Simulation summary

Q: What does rVV10 give for triclinic C12H12Cl4N2Ni in P-1, No. 2?
A: The computed smallest direct gap is 0.614 eV.

Q: What does optPBE-vdW give for cubic manganese gallium carbide Mn6Ga2C in Fm-3m, No. 225?
A: The net magnetic moment μ is 1.3 μB/atom.

Q: What does MS1 give for SnS in P63/mmc (at 1.5 GPa)?
A: The volume per atom is 24 Å³ per atom.
In experiments on SnS (Pnma) at ambient pressure, the volume is 24.54 Å³/atom (diffraction).

Task: estimate the GGA-PBEsol result for tetragonal uranium cobalt silicide UCo5Si3 in P4/mmm, No. 123.
Answer: ρ_calc 9.176 g/cc, average nearest-neighbor distance 2.368 Å, lattice parameter a 3.846 Å, unit-cell parameter c 7.548 Å and average distance from the Co site to the atoms in its nearest-neighbour shell 2.399 Å

Q: What does r²SCAN give for rhombohedral Sn5SSe3Te in R3m, No. 160 (pressure: 4 GPa)?
A: The computed band-gap energy is 0.0 eV.

Task: estimate the MACE-MPA-0 (machine-learned potential) result for tetragonal hafnium ruthenium silicide HfRu5Si4 in P4/mmm, No. 123.
Answer: enthalpy of formation -0.7 eV/atom

Task: estimate the SCAN+rVV10 result for orthorhombic BaSrNi2Zn2Ge4 in C222, No. 21 (pressure: 4 GPa).
Answer: density of states N(E) averaged over approximately EF ± 0.2 eV 0.456 states/eV per atom

Q: What does GGA-PBEsol give for orthorhombic HfZr2SiO8 in Immm, No. 71?
A: The average electron effective mass is 0.82 m_0.

Q: What does AM05 give for tetragonal platinum gold phosphide Pt5AuP in P4/mmm, No. 123?
A: The density of states N(E) averaged over approximately EF ± 0.2 eV is 0.687 states/eV per atom.

Q: What does M11 give for tetragonal rubidium calcium tin telluride Rb2CaSnTe4 in I-42m, No. 121?
A: The computed smallest direct gap is 6.107 eV.

Q: What does mTASK give for trigonal intermetallic CoAg4Cu3 in P3m1, No. 156?
A: The net magnetic moment μ is 0.2 μB/atom.

Q: What does rev-vdW-DF2 give for Pd2Cu2Sn in C2/m (+2% biaxial strain in the (001) plane)?
A: The density of states N(E) averaged over approximately EF ± 0.2 eV is 0.397 states/eV per atom.

Q: What does r2SCAN+rVV10 give for rhombohedral SnAt2 in R-3m, No. 166?
A: The ρ_calc is 6.944 g/cc, the average nearest-neighbor distance is 3.263 Å, the lattice parameter a is 4.536 Å, the unit-cell parameter c is 43.38 Å and the average of the 6 shortest interatomic distances from the Sn site is 3.263 Å.

Task: estimate the r²SCAN result for RuCoNi2 in Imm2 (+1.5% uniaxial strain along [001], other dimensions held).
Answer: net magnetic moment μ 1.0 μB/atom

Q: What does SevenNet-l3i5 (machine-learned potential) give for PdTl2F5 in P4/mmm?
A: The VRH shear modulus G is 9.58 GPa, the VRH Young's modulus is 25.01 GPa, the C11 is 29.82 GPa, the C12 is 6.96 GPa, the C13 is 14.18 GPa and the C33 is 92.42 GPa.

Q: What does GGA-PBEsol give for orthorhombic intermetallic CrAg5 in Cmmm, No. 65 (moments aligned in the same direction)?
A: The lattice parameter a is 4.051 Å, the unit cell dimension b is 12.08 Å, the unit-cell parameter c is 4.039 Å, the ρ_calc is 9.938 g/cc and the average nearest-neighbor distance is 2.840 Å.